In the lab, SrTiO3 (Pm-3m) shows a volume of 11.91 Å³/atom (diffraction). We ran PBE on SrTiO3 [P4mm] and found that its cell volume per atom is 12.4 Å3/atom.
When Co (Fm-3m) is measured, the volume is 11.17 Å³/atom (diffraction). We ran WC on beta-Co and found that its cell volume per atom is 10.5 Å3/atom.
We ran PBEsol on GeSiO4 [P-42_1m] (biaxial ε∥ = +1.2%, (001) plane) and found that its cell volume per atom is 8.8 Å3/atom.
When unstrained SiO2 (Cc) is measured, the volume is 14.74 Å³/atom (diffraction). We ran PBEsol on SiO2 [Cc] ([100] axis strained uniaxially by -3%) and found that its cell volume per atom is 15.3 Å3/atom.
When C2Si3 [Cm] is calculated with PBEsol, the cell volume per atom is 11.9 Å3/atom.
When InSc2N3 [I4/mmm] is calculated with PET-MAD-S 1.6 (machine-learned potential), the cell volume per atom is 11.8 Å3/atom.
When HgZn5SeTe5 [P3m1] is calculated with PBEsol, the cell volume per atom is 28.0 Å3/atom.
We ran PBEsol on Ba2TiSnO6 [P4mm] and found that its cell volume per atom is 13.5 Å3/atom.
Measurements on unstrained InN (P63mc) find a volume of 15.39 Å³/atom (diffraction). When InN ([0001] axis strained uniaxially by -0.5%) is calculated with PET-MAD-S 1.6 (machine-learned potential), the cell volume per atom is 15.5 Å3/atom.
We ran PET-OMat-S (machine-learned potential) on CoAgAlAs [Pm] (biaxial ε∥ = -0.75%, (001) plane) and found that its cell volume per atom is 15.6 Å3/atom.
We ran PBEsol on VTi3Si8 [Pmm2] and found that its cell volume per atom is 13.6 Å3/atom.
When Sn5SiGe6 [P3m1] (biaxial ε∥ = -1%, (11-20) plane) is calculated with PBEsol, the cell volume per atom is 27.0 Å3/atom.
We ran r2SCAN on ScCuSTe [Pmm2] and found that its cell volume per atom is 21.7 Å3/atom.
When Cd2SeTe [R-3m] is calculated with PET-MAD-S 1.6 (machine-learned potential), the cell volume per atom is 25.5 Å3/atom.
As measured, unstrained LiAlO2 (P41212) has a volume of 10.43 Å³/atom (345 K, diffraction). When alpha-LiAlO2 ([0001] axis strained uniaxially by -1%) is calculated with r2SCAN, the cell volume per atom is 7.9 Å3/atom.
We ran PBEsol on CsRbW4O12 [F-43m] and found that its cell volume per atom is 15.3 Å3/atom.